trigonal beryllium carbonate (BeCO3) (space group P3121, trigonal), start: r²SCAN by GW (G0W0 from r²SCAN) => calculated band gap 10.01 eV
cubic Cs2NaAlF6 (space group Fm-3m, cubic) by DD-r²SCANH with spin-orbit coupling => calculated band gap 12.56 eV
ThMg4As4 (space group P-3m1) by r²SCAN+rVV10 => calculated band gap 0.00 eV
Cs2Ag2ZrTe4 (space group C222) by HSE06 => calculated band gap 2.11 eV
rhombohedral copper manganite (CuMn2O4) (space group R-3m, rhombohedral) by r²SCAN => calculated band gap 0.00 eV
hexagonal Y3CuSnS7 (space group P63, hexagonal) by r²SCANh => calculated band gap 2.53 eV
trigonal Ba3Au (space group P3112, trigonal) by r²SCAN => calculated band gap 0.00 eV
tetragonal CsBaPoF (space group P4/nmm, tetragonal), start: HSE06 by GW (G0W0 from HSE06) => calculated band gap 2.58 eV
orthorhombic CoBeSi (space group Imm2, orthorhombic), no spin by r²SCAN => calculated band gap 0.00 eV
monoclinic NaBC2O6 (space group C2, monoclinic) by r²SCAN => calculated band gap 6.47 eV
hexagonal LaRh6In4 (space group P-6m2, hexagonal) by r²SCAN => calculated band gap 0.00 eV
monoclinic IrSb2 (space group P21/c, monoclinic) by HSE06 => calculated band gap 0.77 eV; vs measured: band gap = 0.98 eV (polycrystal, from high-temperature transport measurements)
rhombohedral CrV3O6 (space group R3, rhombohedral) by r²SCAN+U => calculated band gap 0.82 eV
Lu3Ga2B3O12 (space group Ia-3d) by PBE0 => calculated band gap 5.57 eV
tetragonal ReGaSi (space group P4/nmm, tetragonal) by HSE06 => calculated band gap 0.71 eV
triclinic Cs2TiSiS6 (space group P-1, triclinic) by r²SCAN+rVV10 => calculated band gap 0.56 eV